Computed values

formula; symmetry; case; functional; mean atomic volume [Å^3/atom]; observed
La2Cu2Au3; C2/m; -; r²SCAN; 21; -
Ag₃NbO₄; #121; -; MS1; 17; -
delafossite InAgO₂; #166; -; HSE06; 15; volume 14.63 Å³/atom (diffraction)
NbW3Se7Te; P3m1; -; rVV10; 22; -
Ru₇Pt; #42; -1% axial strain in the [010] direction; PET-MAD-S 1.6 (machine-learned potential); 14; -
CoRhAs₂; #31; -; GGA-PBEsol; 14; -
Sn₃Te₄; #166; (0001) biaxial strain, ε = +1.5%; rVV10; 35; -
rock-salt BaO; #225; -; r2SCAN0; 21; -
TiCu₅; #216; -; r²SCAN; 12; -
V₂Se₃; #163; -; PET-OMat-S (machine-learned potential); 19; -
NbV₅; #164; -1% axial strain in the [0001] direction; GGA-PBEsol; 14; -
S; #20; -; LDA; 22; S (Fddd): volume 25.32 Å³/atom (diffraction)